{"compound": "half-Heusler TaCoSb", "system": "(110) surface, thickness t = 4.2 Å", "method": "PBE", "nearest-neighbor distance averaged over all atoms [angstrom]": 2.425, "slab thickness d between the centres of the outermost atoms [angstrom]": 2.654, "smallest interatomic separation [angstrom]": 2.332}
{"compound": "HfTiO₄", "space_group": "I4̄m2, tetragonal", "system": "(100) surface, thickness t = 7.8 Å", "method": "HSE06", "CBM depth below vacuum [eV]": 3.20}
{"compound": "CoNi₃H₄", "space_group": "Pm3̄m, cubic", "method": "r²SCAN", "remark": "doubtful: it includes the strain energy of another functional's geometry", "NiH–CoH mixing energy (Fm3̄m endmembers as reference) [meV atom⁻¹]": 35.57}
{"compound": "zinc-blende CdS", "space_group": "F-43m", "method": "LDA", "mean atomic volume [Å3/atom]": 23.7, "expt.": "volume 24.81 Å³/atom (diffraction)"}
{"compound": "monoclinic Li2ZrO3", "space_group": "C2/c", "system": "(010) surface, 13.6 Å film", "method": "r²SCAN", "IP [eV]": 5.61}
{"compound": "IrCo₃", "space_group": "P6̄m2, hexagonal", "system": "Co_Ir× center, 36-atom supercell, Co-rich conditions", "method": "MACE-MPA-0 (machine-learned potential)", "E_form [eV]": 0.01}
{"compound": "Al₅As₄Sb", "space_group": "R3m, rhombohedral", "system": "(112̄0) surface, thickness t = 4.1 Å", "method": "HSE06", "CBM depth below vacuum [eV]": 3.52}
{"compound": "K", "space_group": "Im3̄m, cubic", "system": "(001) surface, thickness t = 13.0 Å", "method": "PBEsol", "electronic density of states near the Fermi level (within about 0.2 eV) [states/eV per atom]": 0.819}